DFT results

compound  symmetry  case  theory  remark  result  expt.
triclinic C4H8N10O8  P-1  (010) biaxial strain, ε = +1.6%  rVV10  -  average volume per atom 9.8 Å^3/atom  unstrained C4H8N10O8 (P-1): volume 9.79 Å³/atom (296 K, diffraction)
cubic dicobalt silicide  Fm-3m  -  AM05  doubtful: it includes the strain energy of another functional's geometry  E_form -0.20 eV per atom  Co2Si (Pnma): formation enthalpy -27.6 kcal/mol (298 K, listed as formation energy)